DFT results

MnFe3O5 in #63 was studied in r2SCAN+U, where its E_form equals -1.69 eV per atom.
Within r2SCAN+rVV10, CsKS3 in Pnma is found to have a total magnetic moment per atom of 0.00 Bohr magnetons per atom.
Within r²SCAN, MgBe5SiC4 in #111 is found to have an E_form of 0.24 eV per atom.
Experiment gives Co3V2O8 (orthorhombic stable form, Cmce) a density of 4.69 g/cm³ (X-ray density, X-ray diffraction). Co3V2O8 in #12 was studied in r2SCAN+U, where its theoretical density equals 4.47 g/cm3 and its E_compound − E_competing phases equals 70 meV/atom.
Within r²SCAN, NaF3 in #166 is found to have a total magnetic moment per atom of 0.00 Bohr magnetons per atom.
Lu3BO6 in #189 was studied in PBE0, where its E_form equals -3.40 eV per atom.
ZrNF in #156 was studied in rev-vdW-DF2, where its atomic volume equals 15.3 Å³/atom.
Within r²SCAN, La2CuAu2Al5 in Ibam is found to have a theoretical density of 7.11 g/cm3, an E_compound − E_competing phases of 8 meV/atom, a cohesive energy of 4.33 eV per atom and an electronic DOS g(EF) of 0.41 per eV per atom.
Within r²SCAN, SrLaMgRuO6 in Pc is found to have a total magnetic moment per atom of 0.00 Bohr magnetons per atom.
Within r2SCAN+U, BaV4O9 in P2/c is found to have a total magnetic moment per atom of 0.00 Bohr magnetons per atom.
Within r2SCAN+rVV10, CsTlPdF6 in #216 is found to have an atomic volume of 18.0 Å³/atom.
Mn3Rh4As in #229 was studied in r²SCAN, where its atomic volume equals 14.0 Å³/atom.
Experiment gives MgO2 (Pa-3) an optical gap of 4.41 eV (nanostructure, UV-Vis absorption). Within HSEsol, pyrite-type MgO2 is found to have a calculated Eg of 6.60 eV.
LaHSe in #194 was studied in DD-r2SCANH with spin-orbit coupling, where its DD-r2SCANH minimum direct gap minus fundamental gap equals 0.00 eV.
Gd2RuH6 in Fm-3m was studied in r²SCAN, where its theoretical density equals 7.51 g/cm3, its E_compound − E_competing phases equals 22 meV/atom, its cohesive energy equals 3.73 eV per atom and its electronic DOS g(EF) equals 0.37 per eV per atom.
CaReSiO5 in #15 was studied in r²SCAN, where its energetic preference for ferromagnetism over the lowest-lying alternative ordering equals -244 meV per magnetic atom.
Within r²SCAN, KCuFe2S4 in I-4m2 is found to have an atomic volume of 20.2 Å³/atom.
Within r²SCAN, Mn3Ir8Al5 in #221 is found to have an E_form of -0.83 eV per atom.
Within HSE06, KY2CuSe4 in #63 is found to have a calculated Eg of 1.78 eV.
CaZnF4 in I41/a was studied in G0W0 from r2SCAN, before the exciton, where its calculated Eg (G0W0, no excitonic correction) equals 9.81 eV.
Zr2FeCoSb2 in #115 was studied in r²SCAN, where its total magnetic moment per atom equals 0.00 Bohr magnetons per atom.
LiYSiSe4 in #40 was studied in r2SCAN+rVV10, where its total magnetic moment per atom equals 0.00 Bohr magnetons per atom.
Within r2SCAN+rVV10, averaged at 300 K, CaBiO2Br in #107 is found to have a ⟨mh*⟩ of 2.59 m_e.
Within r2SCAN+U, FeCrTeO6 in #113 is found to have a theoretical density of 5.76 g/cm3 and an E_compound − E_competing phases of 1 meV/atom.